Computed values

formula  space group  system  method  remark  result  measured
CaCdCl4  C2/m  nanosheet, 2L  r2SCAN+D3(BJ)  -  IP 8.42 eV  -
Al5GaSb6(0 1 0)  Cm  6.6-Å-thick slab  PBE+D3(BJ)  doubtful: it includes the strain energy of another functional's geometry  surface energy γ 0.82 J/m²  -
Mg3Sn  -  (0001) film, about 13 Å thick  PW91  -  computed band gap Eg 0.00 eV  -
WMoN2  P3m1  -  SevenNet-l3i5 (machine-learned potential)  -  VRH shear modulus G 57.78 GPa; Hill-averaged Young's modulus 162.5 GPa; C11 360.5 GPa; C12 194.2 GPa; C13 245.3 GPa; C33 617.6 GPa  -
WC  Immm  Cl substituting for C, under -1.5% of biaxial strain in the (110) plane, 1 in 16  PBEsol  -  unit-cell edge length a 3.026 Å; b 3.226 Å; c-axis lattice parameter 4.280 Å; mean dopant–neighbour distance over the 6 closest atoms 2.468 Å; relative change in volume per atom 3.578 %  -
Ta2VC3(0 1 0)  Immm  4.4-Å-thick slab  PBEsol  doubtful  density of states within about 0.2 eV of the Fermi energy 0.423 states/eV per atom  -
ordered Ge0.5Si0.5O2  Cmmm  -  SevenNet-0 (machine-learned potential)  -  cell volume per atom 8.9 Å^3/atom  -
Nb3Te4(0001)  P63/m  3.6-Å-thick slab  PBE  -  work function 4.32 eV  -
ordered Hf0.5Ti0.5TaO4  Cmm2  -  PBE  -  enthalpy of formation -2.93 eV atom⁻¹  -
InAlP2  P3m1  -  r2SCAN  -  cell volume per atom 23.0 Å^3/atom  -
Hf4Co7Ge6  Im-3m  -  PBEsol  -  density of states within about 0.4 eV of the Fermi energy 0.448 states/eV per atom  -
In3Al6CN8  P1  far configuration  PBEsol  -  computed width of the largest electronic gap close to EF 1.361 eV; computed electronic gap between occupied and empty levels 0.000 eV  -
wurtzite gallium arsenide(10-10)  -  10.4-Å-thick slab  HSE06@PBE  -  computed smallest direct gap 1.657 eV  bulk GaAs (zincblende, F-43m): band gap = 1.43 eV
HfSnO4(0 1 0)  P21/c  4.8-Å-thick slab  PBEsol  -  surface energy γ 1.36 J/m²  -
InGaSe3  R3m  -  PET-OMat-S+D3(BJ) (machine-learned potential)  without LO-TO splitting  ω_max(Γ) 281 cm⁻¹  -
WSeTe  R3m  nanosheet, 3L  LDA  -  cleavage energy Ecl 0.27 J/m²  -
B1 tantalum carbide(1 1 0)  -  9.4-Å-thick slab  optB88-vdW  -  density of states within about 0.2 eV of the Fermi energy 0.396 states/eV per atom  -
BaSrHfTiO6  Pmmm  -  PBEsol+U  doubtful: it includes the strain energy of another functional's geometry  energy relative to the composition-weighted average of BaSrTi2O6 and BaSrHf2O6 in their P4/mmm forms 6.591 meV/atom  -
ordered Hf0.5Zr0.5O2(0 1 0)  Pc  15.7-Å-thick slab  PBE0@PBE  -  IP 8.90 eV  -
GaS (gallium(II) sulfide)  -  neutral vacancy on the S sublattice (VS) in a sheet, Ga-rich environment, 36 atoms per supercell  PBE  -  formation energy E_f 1.43 eV  -
alpha-germanium selenide  -  nanosheet, 4L  LDA  -  IP 4.85 eV  GeSe (orthorhombic layered, Pnma): ionisation energy = 5.48 eV (XPS)
ordered Al0.5InGa0.5O3  R3  -  PBE  doubtful: it includes the strain energy of another functional's geometry  enthalpy of formation -1.87 eV atom⁻¹  -
SnPt2S2Se4  C2  sheet, 2 layers  r2SCAN+D3(BJ)  -  CBM depth below vacuum 4.54 eV  -
ordered InP0.5Sb0.5  R-3m  -  PBE  -  C13 40.61 GPa; C33 85.24 GPa; C44 29.44 GPa; ν_VRH 0.337; vL (polycrystal) 3.638 km s⁻¹; polycrystalline transverse sound velocity 1.804 km s⁻¹  -
FeCoPtNi(1 1 0)  P4mm  5.5-Å-thick slab  LDA  doubtful  surface energy γ 2.72 J/m²  -
FeIrAl2  Fm-3m  -  vdW-DF-cx  -  density of states within about 0.2 eV of the Fermi energy 0.649 states/eV per atom; ⟨vF⟩ 3.967 10⁵ m/s; spin polarization P close to the Fermi level -25.51 %; largest local magnetic moment (spin contribution) 0.203 Bohr magnetons  -
HgZn2Sn3P6  P-4m2  Ga substituting for Sn (site 2 of 2), 1 in 6  PBE  -  substitutional energy 0.01 eV  -
Sc3Ta3Al2N2  Amm2  In-for-Al substitution (InAl) (11-fold site), site fraction 1/6  SevenNet-l3i5 (machine-learned potential)  -  substitutional energy 0.25 eV  -
Fe2Co2PtNi  Amm2  -  MACE-MPA-0 (machine-learned potential)  -  VRH shear modulus G 80.93 GPa; Hill-averaged Young's modulus 211.8 GPa; ν_VRH 0.308; vL (polycrystal) 5.181 km s⁻¹; polycrystalline transverse sound velocity 2.727 km s⁻¹; Debye temperature ΘD from the average sound velocity 393.4 K  -
Co2Pd(11-20)  P-3m1  5.1-Å-thick slab  LDA  -  magnetization M 1.30 μB per atom  -
zinc-blende TlBi(1 1 0)  -  14.5-Å-thick slab  rVV10  doubtful: the cells may differ in a second way, such as a distortion that only some of them made, so their differences needn't come from the stated change  density of states within about 0.2 eV of the Fermi energy 0.197 states/eV per atom  -
LiC6  P6/mmm  -  r2SCAN+D3(BJ)  -  density of states within about 0.4 eV of the Fermi energy 0.149 states/eV per atom  -